Na2Mn2CS (P4mm), neutral Mn interstitial, 24-atom cell
functional: DFT (PBE)
remark: doubtful
density of states within about 0.4 eV of the Fermi energy: 0.516 states/eV per atom
degree of spin polarisation around E_F: -21.00 %
total magnetization of the cell: 7.911 μ_B
maximum local spin moment: 2.443 μ_B

wurtzite ZnSe (11-20), 11.9 Å film
functional: HSE06+D3(BJ)
theoretical band gap: 3.1 eV
experiment: bulk ZnSe (wurtzite, P63mc): band gap 2.8 eV (300 K, direct)

zinc-blende CdTe (110) (F-43m), 11.5 Å film
functional: HSE06@PBE
IP: 5.6 eV
experiment: ionisation energy 5.8 eV ((110) face)

Mn₃Ge (111) (Pm-3m), 6.2 Å film
functional: DFT (PBEsol)
average distance from each atom to its closest neighbor: 2.473 Å
vertical distance between the film's topmost and bottommost nuclei: 4.425 Å
separation of the closest pair of atoms: 2.455 Å